PET-MAD-S 1.6 (machine-learned potential) gives monoclinic Ge₂BiSbSe₅ in Cm (remark: without LO-TO splitting) a maximum zone-center phonon frequency (no LO-TO splitting) of 204 1/cm. PET-OMAD-S (machine-learned potential) predicts that rhombohedral MoTiCN in R3̄m has a bulk modulus B of 262 GPa. DFT-r2SCAN gives Ga6AsP2Sb3 in C2/m an electronic DOS in a window of about ±0.4 eV centered on the Fermi energy of 0.405 states/eV per atom. DFT-r2SCAN gives ScPt2Ag in I4/mmm (on the lattice of ScPt2Zn) a basal-plane ρλ of 16.06 10⁻¹⁶ Ω m² and a product of resistivity and electron mean free path along the c direction of 12.45 10⁻¹⁶ Ω m². Experimentally, BiSCl (Pnma) has a volume of 25.79 Å³/atom (diffraction). r²SCAN+D3(BJ) gives BiSCl in P3m1 an average volume per atom of 28 Å³ per atom. r²SCAN-L predicts that cubic CrMoV₂ in Fm3̄m has an average volume per atom of 13 Å³ per atom. HISS predicts that tetragonal CuRh₂Si₂ in P4/mbm has an average volume per atom of 13 Å³ per atom. DFT-r2SCAN gives tetragonal ZnLiPO₄ in I4̄ a lowest zone-center optical phonon frequency (negative if imaginary) of 172.7 1/cm, a ⟨ε_∞⟩ of 2.594, a directionally averaged long-wavelength refractive index of 1.611 and a double refraction (n_e − n_o) of 0.017.